Relaxed structures from a DFT study of Mn on Si's site in Si2CN4 (Aea2)

They can include metastable forms and reference structures, such as a clean host or a free molecule. Learned potentials proposed many of the starting structures, and made any amorphous part.

A periodic cell (C12MnN48Si23, charge +3), relaxed in HSE06 with forces of up to 0.13 eV/Å left:
84
Lattice="10.9346 0 0 5.4673 -6.963 -7.2743 5.4673 6.963 -7.2743" pbc="T T T"
C 10.95 0.003 -14.38
C 16.425 -0.033 -14.291
N 13.489 1.171 -12.129
C 13.654 -0.02 -12.021
N 13.813 -1.194 -11.892
C 19.14 0.024 -11.88
N 19.024 1.217 -11.871
N 19.267 -1.169 -11.843
Si 7.747 -4.2 -9.739
Si 13.127 -4.179 -9.709
Si 10.429 -2.818 -9.702
Si 15.796 -2.726 -9.731
Si 11.463 2.787 -9.665
Si 16.942 2.834 -9.707
Si 8.742 4.133 -9.681
Si 14.186 4.143 -9.689
N 16.605 1.188 -9.454
N 10.754 -1.208 -9.361
C 10.938 -0.024 -9.422
C 16.435 0.012 -9.434
N 11.126 1.158 -9.425
N 16.252 -1.179 -9.347
N 8.901 -3.224 -8.953
N 14.342 -3.175 -8.955
N 11.623 -3.811 -8.948
N 17.117 -3.701 -8.904
N 7.511 3.182 -8.945
N 12.98 3.166 -8.939
N 10.249 3.765 -8.941
N 15.709 3.774 -8.949
Si 11.469 -4.195 -7.277
Mn 5.996 -4.094 -7.292
Si 8.8 -2.758 -7.318
Si 14.125 -2.784 -7.303
Si 7.662 2.822 -7.272
Si 13.134 2.823 -7.261
Si 10.409 4.129 -7.263
Si 15.845 4.1 -7.282
N 5.731 -5.755 -7.089
N 16.198 5.807 -7.08
N 11.15 -5.812 -6.989
N 8.329 -1.194 -7.039
N 13.94 -1.172 -6.955
C 8.154 0 -7.038
C 13.742 0.019 -7.007
N 7.97 1.175 -7.002
N 13.549 1.193 -7.004
N 10.762 5.751 -6.988
N 12.985 -3.772 -6.522
N 7.458 -3.687 -6.519
N 10.232 -3.229 -6.524
N 15.722 -3.192 -6.508
N 11.62 3.148 -6.512
N 6.155 3.218 -6.516
N 8.89 3.761 -6.522
N 14.349 3.803 -6.514
Si 10.402 -2.82 -4.852
Si 8.72 4.121 -4.859
Si 7.666 -4.165 -4.797
Si 13.143 -4.134 -4.838
Si 4.957 -2.789 -4.761
Si 5.984 2.836 -4.846
Si 11.457 2.795 -4.839
Si 14.186 4.181 -4.837
N 5.419 -1.194 -4.676
N 10.716 -1.179 -4.653
C 5.497 0.009 -4.676
C 10.903 0.003 -4.607
N 5.583 1.198 -4.642
N 11.087 1.186 -4.508
N 6.149 -3.819 -4.084
N 11.629 -3.765 -4.099
N 8.886 -3.208 -4.094
N 3.427 -3.148 -4.096
N 7.502 3.17 -4.1
N 12.977 3.176 -4.092
N 4.771 3.803 -4.098
N 10.241 3.79 -4.091
N 8.38 -1.195 -2.156
C 2.683 -0.026 -2.153
C 8.221 -0.008 -2.188
N 8.079 1.182 -2.159
N 2.927 -1.189 -2.137
N 2.423 1.152 -2.1

A periodic cell (C12MnN48Si23, charge -3, net moment 4 μB), relaxed in HSE06:
84
Lattice="10.9346 0 0 5.4673 -6.963 -7.2743 5.4673 6.963 -7.2743" pbc="T T T"
C 16.415 0.024 -14.33
C 21.587 -0.074 -14.211
N 19.331 -1.167 -11.905
C 13.636 0.04 -11.859
C 19.149 0.019 -11.905
N 13.921 -1.129 -11.846
N 13.356 1.206 -11.813
N 18.947 1.197 -11.84
Si 7.771 -4.291 -9.824
Si 13.15 -4.11 -9.7
Si 10.392 -2.813 -9.707
Si 16.92 2.71 -9.68
Si 11.461 2.86 -9.7
Si 14.231 4.149 -9.683
N 16.532 -1.307 -9.622
Si 8.684 4.109 -9.614
Si 16.03 -2.994 -9.548
N 10.724 -1.158 -9.497
C 16.542 -0.117 -9.539
C 10.928 0.023 -9.497
N 11.13 1.206 -9.45
N 17.129 -4.29 -9.38
N 16.547 1.097 -9.399
N 8.893 -3.228 -8.977
N 11.626 -3.754 -8.948
N 14.35 -3.175 -8.948
N 7.501 3.084 -8.908
N 12.963 3.242 -8.935
N 15.728 3.721 -8.948
N 10.223 3.76 -8.901
Mn 5.766 -4.055 -7.415
Si 11.49 -4.107 -7.266
Si 8.732 -2.869 -7.286
Si 14.163 -2.69 -7.283
N 13.413 -1.127 -7.327
Si 13.142 2.873 -7.26
Si 15.938 4.165 -7.286
C 13.49 0.06 -7.188
Si 7.682 2.78 -7.225
Si 10.397 4.154 -7.239
N 8.474 -1.176 -7.15
N 11.138 -5.756 -7.025
C 8.283 -0.004 -7.049
N 13.552 1.252 -7.02
N 5.537 5.693 -6.974
N 10.763 5.802 -7.045
N 15.846 -5.892 -6.854
N 8.12 1.182 -6.9
N 14.388 3.84 -6.575
N 7.59 -3.754 -6.495
N 12.982 -3.736 -6.503
N 10.283 -3.151 -6.523
N 6.153 3.104 -6.521
N 11.634 3.226 -6.496
N 8.879 3.807 -6.499
N 15.551 -2.699 -6.381
Si 7.615 -4.091 -4.88
Si 14.252 4.171 -4.905
Si 13.139 -4.126 -4.838
Si 10.398 -2.839 -4.831
Si 4.852 -2.683 -4.759
Si 6.029 2.834 -4.842
Si 11.499 2.825 -4.793
Si 8.787 4.185 -4.806
C 10.97 -0.028 -4.654
N 11.161 1.146 -4.746
N 10.781 -1.214 -4.533
N 5.696 1.206 -4.548
C 5.433 0.05 -4.376
N 13.103 3.129 -4.223
N 11.607 -3.83 -4.084
N 6.12 -3.685 -4.08
N 8.887 -3.192 -4.071
N 5.181 -1.101 -4.143
N 7.525 3.234 -4.096
N 4.813 3.81 -4.116
N 10.259 3.759 -4.073
N 3.368 -3.182 -4
N 3.028 1.108 -2.427
C 2.903 -0.068 -2.235
C 8.233 0.015 -2.202
N 7.974 1.183 -2.246
N 8.474 -1.161 -2.129
N 2.795 -1.249 -2.006

A periodic cell (C12MnN48Si23, charge +2, net moment 1 μB), relaxed in HSE06 with forces of up to 0.12 eV/Å left:
84
Lattice="10.9346 0 0 5.4673 -6.963 -7.2743 5.4673 6.963 -7.2743" pbc="T T T"
C 10.919 -0.064 -14.349
C 16.419 -0.019 -14.308
N 13.518 1.17 -12.007
N 19.261 -1.187 -11.857
C 13.672 -0.017 -11.928
C 19.137 0.006 -11.891
N 19.016 1.2 -11.875
N 13.824 -1.2 -11.813
Si 7.721 -4.159 -9.718
Si 13.133 -4.18 -9.709
Si 10.434 -2.815 -9.709
Si 15.825 -2.782 -9.722
Si 11.458 2.798 -9.689
Si 16.948 2.83 -9.711
Si 8.743 4.142 -9.694
Si 14.185 4.131 -9.698
N 10.779 -1.2 -9.399
N 16.231 -1.19 -9.367
C 10.94 -0.013 -9.45
C 16.449 -0.006 -9.437
N 11.1 1.173 -9.447
N 16.653 1.17 -9.442
N 11.63 -3.806 -8.954
N 8.914 -3.202 -8.959
N 14.355 -3.196 -8.953
N 17.129 -3.694 -8.947
N 7.505 3.209 -8.943
N 12.967 3.172 -8.945
N 15.698 3.736 -8.95
N 10.243 3.771 -8.944
Mn 5.981 -4.158 -7.25
Si 11.47 -4.179 -7.28
Si 8.784 -2.771 -7.306
Si 14.148 -2.793 -7.295
Si 7.668 2.828 -7.269
Si 13.115 2.814 -7.27
Si 10.402 4.139 -7.265
Si 15.838 4.063 -7.276
C 8.211 0.016 -7.062
N 5.657 -5.824 -7.05
N 11.121 -5.796 -7.001
N 8.406 -1.169 -7.044
N 13.848 -1.18 -7.012
C 13.672 0.009 -7.042
N 8.011 1.193 -7.036
N 13.504 1.189 -7.025
N 16.183 5.735 -7.039
N 10.78 5.759 -7.014
N 12.984 -3.785 -6.527
N 7.517 -3.716 -6.526
N 10.246 -3.21 -6.527
N 15.696 -3.145 -6.514
N 6.151 3.173 -6.52
N 11.607 3.156 -6.516
N 8.881 3.791 -6.522
N 14.338 3.773 -6.516
Si 13.149 -4.144 -4.85
Si 10.406 -2.826 -4.853
Si 7.678 -4.163 -4.825
Si 4.955 -2.8 -4.801
Si 5.988 2.82 -4.843
Si 11.459 2.795 -4.843
Si 8.72 4.137 -4.848
Si 14.189 4.159 -4.844
N 5.389 -1.194 -4.621
N 10.757 -1.193 -4.629
C 5.477 0.006 -4.631
C 10.927 -0.008 -4.607
N 5.568 1.197 -4.595
N 11.096 1.179 -4.528
N 6.155 -3.811 -4.101
N 11.631 -3.786 -4.104
N 3.428 -3.16 -4.099
N 8.894 -3.2 -4.097
N 7.509 3.156 -4.105
N 12.981 3.167 -4.096
N 4.78 3.805 -4.107
N 10.244 3.783 -4.098
N 8.393 -1.201 -2.161
C 2.694 -0.007 -2.159
C 8.223 -0.015 -2.186
N 8.064 1.173 -2.155
N 2.932 -1.178 -2.146
N 2.454 1.172 -2.11

A periodic cell (C12MnN48Si23, charge +3), relaxed in HSE06 with forces of up to 0.16 eV/Å left:
84
Lattice="10.9346 0 0 5.4673 -6.963 -7.2743 5.4673 6.963 -7.2743" pbc="T T T"
C 10.917 -0.048 -14.343
C 16.433 -0.019 -14.292
N 13.525 1.17 -12.027
N 19.3 -1.171 -11.867
C 13.671 -0.018 -11.938
C 19.142 0.017 -11.899
N 18.983 1.206 -11.888
N 13.821 -1.202 -11.821
Si 7.721 -4.162 -9.718
Si 13.132 -4.179 -9.709
Si 10.425 -2.81 -9.711
Si 15.824 -2.769 -9.723
Si 11.463 2.792 -9.694
Si 16.945 2.837 -9.71
Si 8.741 4.147 -9.699
Si 14.184 4.132 -9.7
N 16.652 1.175 -9.451
N 10.75 -1.197 -9.379
N 16.244 -1.187 -9.359
C 10.94 -0.015 -9.434
C 16.458 0 -9.435
N 11.13 1.167 -9.426
N 11.626 -3.799 -8.953
N 8.908 -3.202 -8.957
N 14.354 -3.193 -8.956
N 15.698 3.748 -8.952
N 17.126 -3.693 -8.94
N 7.507 3.212 -8.945
N 12.967 3.176 -8.945
N 10.246 3.769 -8.947
Si 11.487 -4.142 -7.284
Si 8.776 -2.772 -7.307
Si 14.155 -2.781 -7.304
Si 7.655 2.827 -7.277
Si 13.128 2.826 -7.275
Si 10.387 4.114 -7.277
Si 15.842 4.075 -7.281
Mn 5.974 -4.15 -7.249
C 8.238 0.025 -7.05
N 16.188 5.752 -7.05
N 5.638 -5.802 -7.02
N 11.209 -5.808 -6.988
N 8.45 -1.157 -7.03
N 13.85 -1.169 -7.013
C 13.652 0.016 -7.034
N 8.021 1.2 -7.027
N 13.462 1.194 -7.01
N 10.72 5.769 -6.987
N 12.984 -3.762 -6.525
N 7.503 -3.704 -6.529
N 10.229 -3.249 -6.524
N 15.697 -3.132 -6.518
N 6.15 3.179 -6.522
N 11.621 3.202 -6.514
N 8.883 3.783 -6.52
N 14.341 3.782 -6.517
Si 10.395 -2.825 -4.852
Si 7.67 -4.164 -4.831
Si 13.147 -4.129 -4.843
Si 4.959 -2.796 -4.8
Si 5.988 2.818 -4.845
Si 11.467 2.811 -4.835
Si 8.717 4.136 -4.836
Si 14.2 4.165 -4.843
N 10.719 -1.178 -4.676
N 5.393 -1.191 -4.616
C 5.478 0.008 -4.629
C 10.924 0.001 -4.645
N 5.567 1.199 -4.595
N 11.128 1.183 -4.566
N 6.15 -3.818 -4.102
N 11.631 -3.764 -4.103
N 3.429 -3.15 -4.102
N 8.887 -3.201 -4.098
N 7.513 3.145 -4.105
N 12.982 3.187 -4.093
N 4.786 3.808 -4.106
N 10.244 3.785 -4.099
N 8.374 -1.203 -2.154
C 2.692 -0.008 -2.156
C 8.201 -0.018 -2.175
N 2.955 -1.172 -2.131
N 2.429 1.168 -2.115
N 8.032 1.168 -2.135

A periodic cell (C12MnN48Si23, charge +3), relaxed in DD-RSH-CAM with forces of up to 0.11 eV/Å left:
84
Lattice="10.9346 0 0 5.4673 -6.963 -7.2743 5.4673 6.963 -7.2743" pbc="T T T"
C 10.904 -0.053 -14.351
C 16.43 -0.013 -14.331
C 13.682 -0.006 -11.951
N 13.484 1.17 -12.001
N 13.881 -1.179 -11.881
N 19.362 -1.157 -11.889
C 19.141 0.015 -11.911
N 18.924 1.189 -11.896
Si 13.135 -4.162 -9.691
Si 7.701 -4.144 -9.691
Si 10.417 -2.822 -9.691
Si 15.841 -2.794 -9.69
Si 11.463 2.809 -9.684
Si 16.939 2.817 -9.681
Si 8.738 4.149 -9.678
Si 14.189 4.135 -9.681
N 16.205 -1.176 -9.452
C 10.941 -0.009 -9.471
C 16.43 -0.004 -9.485
N 11.156 1.163 -9.455
N 16.661 1.164 -9.479
N 10.724 -1.18 -9.439
N 11.636 -3.767 -8.928
N 17.116 -3.738 -8.915
N 8.911 -3.196 -8.931
N 14.361 -3.211 -8.927
N 7.492 3.242 -8.924
N 12.957 3.199 -8.922
N 10.23 3.734 -8.92
N 15.687 3.731 -8.931
Si 11.478 -4.15 -7.264
Si 8.762 -2.774 -7.28
Si 14.167 -2.792 -7.282
Si 7.657 2.837 -7.267
Si 13.118 2.817 -7.255
Si 10.391 4.133 -7.257
Si 15.843 4.074 -7.269
Mn 5.966 -4.167 -7.241
C 8.253 0.034 -7.062
C 13.637 0.005 -7.054
N 16.163 5.756 -7.069
N 5.657 -5.821 -7.043
N 11.215 -5.811 -7.023
N 13.853 -1.167 -7.031
N 8.493 -1.135 -7.037
N 8.02 1.201 -7.049
N 13.414 1.173 -7.037
N 10.712 5.784 -7.042
N 7.488 -3.691 -6.515
N 12.968 -3.741 -6.499
N 10.219 -3.252 -6.503
N 15.687 -3.165 -6.491
N 6.161 3.199 -6.5
N 11.623 3.214 -6.489
N 14.351 3.745 -6.496
N 8.893 3.764 -6.496
Si 7.659 -4.153 -4.832
Si 13.136 -4.127 -4.832
Si 4.943 -2.797 -4.797
Si 10.391 -2.836 -4.842
Si 5.994 2.816 -4.833
Si 11.471 2.823 -4.821
Si 8.727 4.135 -4.822
Si 14.203 4.154 -4.835
N 10.707 -1.178 -4.662
N 5.298 -1.172 -4.613
C 5.462 0.01 -4.628
C 10.958 -0.01 -4.647
N 5.625 1.189 -4.601
N 11.211 1.155 -4.595
N 6.161 -3.774 -4.078
N 11.636 -3.741 -4.074
N 3.435 -3.196 -4.071
N 8.894 -3.221 -4.076
N 7.494 3.197 -4.075
N 12.964 3.233 -4.067
N 10.225 3.733 -4.065
N 4.767 3.766 -4.08
N 3.014 -1.152 -2.174
N 8.377 -1.194 -2.189
C 2.764 0.011 -2.204
C 8.184 -0.017 -2.211
N 2.51 1.178 -2.186
N 7.995 1.159 -2.195

A periodic cell (C12MnN48Si23, charge +3), relaxed in DD-RSH-CAM with forces of up to 0.21 eV/Å left:
84
Lattice="10.9346 0 0 5.4673 -6.963 -7.2743 5.4673 6.963 -7.2743" pbc="T T T"
C 16.407 0.024 -14.326
C 10.798 -0.29 -14.02
N 19.369 -1.159 -11.992
C 13.681 0.048 -11.956
C 19.129 0.008 -11.966
N 13.511 1.233 -11.971
N 13.848 -1.129 -11.944
N 18.877 1.172 -11.934
Si 7.76 -4.174 -9.783
Si 13.164 -4.144 -9.707
Si 10.426 -2.773 -9.726
Si 15.846 -2.762 -9.744
Si 11.464 2.835 -9.703
Si 16.944 2.774 -9.728
Si 8.697 4.126 -9.668
Si 14.219 4.173 -9.664
N 10.715 -1.144 -9.455
C 10.932 0.028 -9.505
C 16.489 -0.044 -9.452
N 16.67 1.121 -9.527
N 11.149 1.198 -9.512
N 16.315 -1.226 -9.324
N 17.116 -3.797 -9.106
N 11.654 -3.731 -8.954
N 8.92 -3.207 -8.962
N 14.386 -3.191 -8.946
N 7.481 3.179 -8.924
N 12.95 3.254 -8.95
N 15.693 3.647 -8.944
N 10.219 3.763 -8.937
Si 11.514 -4.039 -7.295
Si 8.813 -2.762 -7.314
Si 14.124 -2.719 -7.318
Si 7.68 2.779 -7.272
Si 13.107 2.854 -7.297
Si 15.869 3.909 -7.291
Si 10.359 4.08 -7.285
Mn 5.911 -4.461 -7.245
N 5.439 5.564 -7.163
N 13.753 -1.122 -7.143
C 8.227 -0.011 -7.053
C 13.566 0.054 -7.119
N 13.371 1.219 -7.058
N 11.18 -5.769 -7.017
N 8.35 -1.202 -7.013
N 8.101 1.167 -7.046
N 10.684 5.819 -7.022
N 13.004 -3.759 -6.522
N 7.635 -3.743 -6.473
N 10.27 -3.192 -6.517
N 6.176 3.082 -6.495
N 11.631 3.282 -6.515
N 14.372 3.731 -6.535
N 8.87 3.789 -6.524
N 5.219 -6.108 -6.393
N 15.6 -3.057 -6.438
Si 11.475 2.854 -4.852
Si 8.723 4.182 -4.853
Si 14.227 4.16 -4.881
Si 7.713 -4.086 -4.76
Si 13.132 -4.144 -4.834
Si 10.424 -2.762 -4.833
Si 6.022 2.809 -4.807
Si 4.903 -2.752 -4.741
N 10.792 -1.131 -4.678
C 10.948 0.051 -4.662
N 5.234 -1.135 -4.603
C 5.466 0.034 -4.566
N 11.102 1.234 -4.604
N 5.694 1.194 -4.482
N 13.02 3.187 -4.151
N 6.174 -3.71 -4.094
N 11.63 -3.744 -4.1
N 8.924 -3.125 -4.057
N 7.526 3.222 -4.088
N 4.794 3.795 -4.112
N 10.246 3.834 -4.125
N 3.418 -3.224 -4.048
N 2.928 -1.184 -2.167
C 2.715 -0.018 -2.201
C 8.269 0.02 -2.155
N 2.5 1.161 -2.155
N 8.02 1.188 -2.15
N 8.526 -1.143 -2.086

A periodic cell (C12MnN48Si23, charge +2, net moment 1 μB), relaxed in DD-RSH-CAM with forces of up to 0.29 eV/Å left:
84
Lattice="10.9346 0 0 5.4673 -6.963 -7.2743 5.4673 6.963 -7.2743" pbc="T T T"
C 16.384 0.017 -14.354
C 10.836 -0.318 -14.071
N 19.321 -1.19 -11.989
C 19.138 -0.011 -11.962
N 13.514 1.226 -11.973
N 13.834 -1.138 -11.91
C 13.68 0.04 -11.95
N 18.962 1.167 -11.909
Si 7.757 -4.16 -9.788
Si 15.836 -2.749 -9.764
Si 13.159 -4.149 -9.708
Si 10.444 -2.791 -9.723
Si 11.455 2.839 -9.693
Si 16.963 2.793 -9.717
Si 8.71 4.142 -9.664
Si 14.229 4.175 -9.652
N 10.741 -1.154 -9.475
C 10.931 0.023 -9.512
C 16.459 -0.017 -9.459
N 16.659 1.146 -9.509
N 11.12 1.199 -9.508
N 16.259 -1.194 -9.35
N 17.141 -3.71 -9.118
N 8.933 -3.214 -8.955
N 12.957 3.246 -8.954
N 11.666 -3.738 -8.943
N 14.394 -3.207 -8.947
N 7.501 3.181 -8.923
N 15.719 3.679 -8.926
N 10.225 3.783 -8.941
Mn 5.926 -4.31 -7.254
Si 11.499 -4.158 -7.281
Si 8.856 -2.773 -7.301
Si 14.094 -2.742 -7.316
Si 7.704 2.772 -7.274
Si 13.064 2.83 -7.297
Si 15.856 3.855 -7.256
Si 10.376 4.178 -7.277
N 11.129 -5.774 -7.065
N 13.722 -1.147 -7.147
C 8.248 -0.023 -7.072
C 13.539 0.029 -7.137
N 8.125 1.154 -7.069
N 13.347 1.193 -7.089
N 10.693 5.813 -7.052
N 8.367 -1.214 -7.029
N 5.456 -6.101 -6.758
N 5.248 5.459 -6.731
N 13.006 -3.782 -6.515
N 7.655 -3.719 -6.453
N 10.31 -3.172 -6.516
N 6.183 3.016 -6.505
N 11.599 3.24 -6.524
N 14.351 3.661 -6.531
N 8.866 3.79 -6.533
N 15.578 -3.028 -6.429
Si 11.461 2.85 -4.865
Si 14.223 4.138 -4.888
Si 8.719 4.179 -4.876
Si 13.146 -4.161 -4.839
Si 10.444 -2.775 -4.838
Si 6.022 2.8 -4.807
Si 7.725 -4.095 -4.748
Si 4.909 -2.759 -4.73
N 5.287 -1.153 -4.578
N 10.786 -1.139 -4.637
C 10.942 0.043 -4.637
N 11.094 1.226 -4.591
C 5.475 0.024 -4.544
N 5.664 1.191 -4.468
N 13.011 3.174 -4.159
N 11.647 -3.754 -4.091
N 6.177 -3.729 -4.093
N 7.522 3.223 -4.092
N 4.791 3.78 -4.11
N 10.233 3.832 -4.134
N 3.418 -3.214 -4.047
N 8.944 -3.141 -4.045
N 2.877 -1.175 -2.185
C 2.681 -0.005 -2.202
C 8.277 0.017 -2.166
N 2.461 1.174 -2.158
N 8.054 1.187 -2.196
N 8.522 -1.148 -2.08

A periodic cell (C12MnN48Si23, charge +1, net moment 2 μB), relaxed in DD-RSH-CAM with forces of up to 0.42 eV/Å left:
84
Lattice="10.9346 0 0 5.4673 -6.963 -7.2743 5.4673 6.963 -7.2743" pbc="T T T"
C 16.387 0.005 -14.346
C 10.8 -0.172 -13.995
C 13.693 0.012 -11.959
N 13.543 1.202 -11.962
N 13.847 -1.162 -11.93
N 19.349 -1.172 -11.933
C 19.13 0 -11.922
N 18.898 1.169 -11.867
Si 7.703 -4.115 -9.732
Si 13.167 -4.145 -9.704
Si 10.454 -2.8 -9.719
Si 15.876 -2.76 -9.719
Si 11.467 2.837 -9.685
Si 16.943 2.837 -9.7
Si 8.724 4.163 -9.673
Si 14.225 4.17 -9.661
N 10.771 -1.159 -9.48
C 10.952 0.019 -9.511
C 16.381 0.039 -9.492
N 11.133 1.197 -9.494
N 16.625 1.202 -9.487
N 16.126 -1.123 -9.448
N 17.139 -3.68 -9.054
N 8.951 -3.193 -8.958
N 11.673 -3.742 -8.936
N 14.387 -3.196 -8.938
N 7.507 3.21 -8.928
N 12.971 3.225 -8.942
N 10.236 3.782 -8.935
N 15.721 3.756 -8.922
Mn 5.937 -4.469 -7.405
Si 11.485 -4.162 -7.279
Si 8.819 -2.777 -7.313
Si 14.105 -2.762 -7.308
Si 7.685 2.787 -7.277
Si 13.12 2.844 -7.275
Si 10.396 4.157 -7.266
Si 15.896 4.046 -7.243
N 11.127 -5.784 -7.06
N 13.806 -1.149 -7.084
C 8.196 -0.034 -7.072
C 13.614 0.029 -7.103
N 8.091 1.143 -7.103
N 13.419 1.195 -7.076
N 8.294 -1.231 -6.995
N 10.702 5.799 -7.043
N 5.4 5.606 -6.86
N 5.248 -5.956 -6.531
N 7.614 -3.815 -6.514
N 12.987 -3.776 -6.509
N 10.273 -3.189 -6.518
N 15.621 -3.133 -6.471
N 6.17 3.053 -6.515
N 11.629 3.229 -6.515
N 14.378 3.719 -6.52
N 8.893 3.751 -6.518
Si 8.739 4.151 -4.859
Si 14.232 4.152 -4.872
Si 13.132 -4.156 -4.832
Si 7.708 -4.137 -4.768
Si 4.923 -2.796 -4.764
Si 10.423 -2.783 -4.842
Si 6.023 2.798 -4.83
Si 11.478 2.848 -4.846
N 5.278 -1.173 -4.691
N 10.749 -1.143 -4.658
C 10.934 0.036 -4.657
C 5.488 0.001 -4.624
N 11.115 1.212 -4.617
N 5.701 1.163 -4.522
N 6.187 -3.734 -4.085
N 11.641 -3.732 -4.087
N 3.428 -3.215 -4.06
N 8.922 -3.166 -4.063
N 7.522 3.21 -4.09
N 13.011 3.197 -4.124
N 4.8 3.767 -4.103
N 10.252 3.819 -4.11
N 2.912 -1.147 -2.22
C 2.702 0.024 -2.181
C 8.243 0.015 -2.195
N 8.05 1.189 -2.206
N 8.437 -1.159 -2.142
N 2.478 1.201 -2.086

A periodic cell (C12MnN48Si23, charge -1, net moment 4 μB), relaxed in DD-RSH-CAM with forces of up to 0.14 eV/Å left:
84
Lattice="10.9346 0 0 5.4673 -6.963 -7.2743 5.4673 6.963 -7.2743" pbc="T T T"
C 16.409 0.014 -14.35
N 19.359 -1.17 -11.932
N 13.911 -1.117 -11.883
C 13.657 0.05 -11.922
C 19.154 0.004 -11.928
N 13.4 1.215 -11.923
N 18.939 1.174 -11.875
Si 7.726 -4.16 -9.733
Si 13.175 -4.133 -9.677
Si 15.93 -2.877 -9.685
Si 10.434 -2.806 -9.696
Si 11.466 2.845 -9.682
Si 16.936 2.772 -9.681
Si 14.224 4.147 -9.666
Si 8.704 4.135 -9.64
N 10.765 -1.158 -9.503
C 16.434 -0.051 -9.483
C 10.953 0.018 -9.51
N 16.609 1.131 -9.482
N 11.142 1.195 -9.478
N 16.257 -1.226 -9.442
N 17.154 -3.862 -9.087
N 11.67 -3.733 -8.924
N 8.939 -3.202 -8.944
N 14.424 -3.242 -8.9
N 7.494 3.163 -8.901
N 12.965 3.231 -8.925
N 15.71 3.703 -8.92
N 10.224 3.761 -8.909
Si 11.481 -4.128 -7.259
Si 8.755 -2.817 -7.275
Si 13.136 2.831 -7.264
Si 15.905 4.088 -7.255
Si 10.407 4.158 -7.253
N 15.859 -5.929 -7.25
Mn 5.904 -4.307 -7.235
Si 14.193 -2.797 -7.239
N 13.69 -1.174 -7.163
Si 7.691 2.802 -7.235
N 11.121 -5.772 -7.066
N 8.481 -1.154 -7.108
C 8.286 0.015 -7.071
C 13.584 0.008 -7.124
N 13.461 1.193 -7.055
C 16.08 6.841 -7.147
N 8.108 1.192 -6.993
N 5.4 5.667 -6.982
N 10.761 5.798 -7.046
N 12.968 -3.762 -6.484
N 7.543 -3.689 -6.489
N 10.261 -3.187 -6.5
N 6.177 3.115 -6.492
N 11.638 3.218 -6.5
N 14.386 3.743 -6.516
N 8.896 3.802 -6.498
N 15.624 -3.043 -6.397
Si 14.238 4.15 -4.862
Si 7.657 -4.074 -4.845
Si 13.144 -4.144 -4.821
Si 4.893 -2.754 -4.775
Si 10.415 -2.816 -4.828
Si 6.038 2.82 -4.814
Si 11.492 2.828 -4.832
Si 8.755 4.197 -4.83
N 10.765 -1.174 -4.607
C 10.96 0.004 -4.638
N 11.154 1.179 -4.632
C 5.455 0.032 -4.495
N 5.72 1.193 -4.527
N 5.191 -1.125 -4.404
N 11.631 -3.776 -4.067
N 6.159 -3.703 -4.061
N 8.912 -3.185 -4.059
N 7.534 3.248 -4.066
N 13.028 3.185 -4.132
N 4.803 3.777 -4.091
N 10.257 3.784 -4.097
N 3.407 -3.206 -4.017
N 2.687 1.169 -2.263
N 7.985 1.167 -2.254
C 2.777 -0.016 -2.207
C 8.236 0.005 -2.215
N 2.871 -1.203 -2.104
N 8.476 -1.164 -2.147

A periodic cell (C12MnN48Si23, charge -2, net moment 5 μB), relaxed in DD-RSH-CAM with forces of up to 0.14 eV/Å left:
84
Lattice="10.9346 0 0 5.4673 -6.963 -7.2743 5.4673 6.963 -7.2743" pbc="T T T"
C 16.39 0.039 -14.368
C 21.565 -0.256 -14.149
N 19.395 -1.163 -11.959
N 13.885 -1.125 -11.922
C 13.658 0.047 -11.851
C 19.15 0.004 -11.943
N 18.877 1.161 -11.868
N 13.436 1.21 -11.728
Si 7.696 -4.151 -9.754
Si 13.181 -4.109 -9.685
Si 15.926 -2.869 -9.713
Si 10.418 -2.804 -9.703
Si 16.943 2.78 -9.701
Si 11.471 2.863 -9.715
Si 8.707 4.128 -9.657
Si 14.245 4.168 -9.664
N 16.254 -1.208 -9.484
N 10.724 -1.14 -9.529
C 10.939 0.033 -9.525
C 16.423 -0.035 -9.514
N 16.589 1.149 -9.504
N 11.148 1.207 -9.482
N 17.12 -3.866 -9.17
N 11.671 -3.718 -8.939
N 8.935 -3.224 -8.947
N 14.41 -3.196 -8.926
N 7.504 3.144 -8.917
N 12.965 3.259 -8.94
N 15.725 3.703 -8.925
N 10.231 3.77 -8.924
Si 11.502 -4.102 -7.267
Si 8.754 -2.884 -7.255
Si 14.186 -2.731 -7.259
N 13.528 -1.15 -7.271
Si 7.704 2.755 -7.256
Si 13.135 2.857 -7.279
Si 15.944 4.039 -7.253
Si 10.392 4.176 -7.27
Mn 5.833 -4.397 -7.226
C 13.499 0.033 -7.178
N 11.123 -5.75 -7.082
N 8.413 -1.213 -7.097
C 8.292 -0.034 -7.09
N 13.447 1.222 -7.057
N 10.722 5.826 -7.069
N 8.191 1.158 -7.042
N 5.567 5.547 -6.902
N 15.757 -6.1 -6.799
N 7.669 -3.832 -6.453
N 12.996 -3.758 -6.503
N 10.311 -3.136 -6.515
N 6.178 2.999 -6.511
N 11.641 3.262 -6.521
N 14.401 3.747 -6.541
N 8.883 3.791 -6.524
N 15.603 -2.849 -6.427
Si 8.741 4.197 -4.859
Si 14.259 4.152 -4.888
Si 7.692 -4.094 -4.831
Si 13.151 -4.143 -4.839
Si 10.428 -2.783 -4.837
Si 4.887 -2.725 -4.804
Si 6.045 2.795 -4.819
Si 11.494 2.87 -4.848
C 10.962 0.04 -4.653
N 11.143 1.216 -4.675
N 10.78 -1.139 -4.595
N 5.753 1.18 -4.467
C 5.461 0.027 -4.409
N 5.175 -1.12 -4.283
N 13.042 3.202 -4.165
N 6.165 -3.687 -4.092
N 11.643 -3.749 -4.082
N 8.935 -3.156 -4.051
N 7.535 3.241 -4.08
N 4.814 3.768 -4.101
N 10.246 3.82 -4.137
N 3.417 -3.228 -4.027
N 2.668 1.159 -2.319
C 2.752 -0.025 -2.242
C 8.266 0.029 -2.192
N 8.016 1.191 -2.237
N 2.839 -1.215 -2.129
N 8.507 -1.139 -2.12
